DFT results

1. GaSr3HO4 in I4/mcm: r²SCAN formation energy -2.44 eV per atom
2. InMnBiO6 in P-31c: r2SCAN+U formation energy -1.51 eV per atom
3. SnAg4Sr2Sb3 in P-4m2: r2SCAN+rVV10 formation energy -0.49 eV per atom
4. CuHfNS in R-3m: r²SCAN formation energy -1.27 eV per atom
5. NiCuBiSe3 in P212121: r²SCAN formation energy -0.31 eV per atom
6. Ba3Cu4Sb4 in C2/m: r2SCAN+rVV10 formation energy -0.68 eV per atom
7. TiGaSe3 in Pnma: r2SCAN+rVV10 formation energy -0.99 eV per atom
8. RhZnF5 in C2/c: r²SCAN formation energy -2.07 eV per atom
9. Zn6CuHf2 in P-3m1: r²SCAN formation energy -0.17 eV per atom
10. CaPb3Zr4O12 in P1: r²SCAN formation energy -2.92 eV per atom
11. NiMn3Hf2 in R-3m: r²SCAN formation energy -0.26 eV per atom
12. PtRu3Y2 in R-3m: r²SCAN formation energy -0.56 eV per atom
13. CaFrAsO4 in P21/m: r²SCAN formation energy -2.23 eV per atom
14. ordered Mg0.75Zn0.25In3 in P4/mmm: r²SCAN formation energy -0.03 eV per atom
15. Ga4Ba3Ge2 in C2/m: r²SCAN formation energy -0.64 eV per atom
16. Am6NiSi2S14 in P3: r²SCAN formation energy -1.56 eV per atom
17. Ti4AgZn5 in P4/mmm: r²SCAN formation energy -0.22 eV per atom
18. bismuth cobaltite in Pnma: r2SCAN+U formation energy -1.21 eV per atom
19. BiLa4Te3 in I4/mmm: r2SCAN+rVV10 formation energy -1.72 eV per atom
20. copper indium sulfide in R3m: r²SCAN formation energy -0.57 eV per atom [lab value: CuInS2 (I-42d): formation enthalpy -222 kJ/mol (give or take 0.034, from 902 to 1,110 K, by Knudsen-cell mass spectrometry)]
21. Ga2ZnAu6 in C2/m: r²SCAN formation energy -0.09 eV per atom
22. PdCu3N in Pm-3m: r²SCAN formation energy 0.05 eV per atom
23. AlZn3Rh4 in P4/mmm: r²SCAN formation energy -0.65 eV per atom
24. IrIn3Sn in C2/m: r²SCAN formation energy -0.11 eV per atom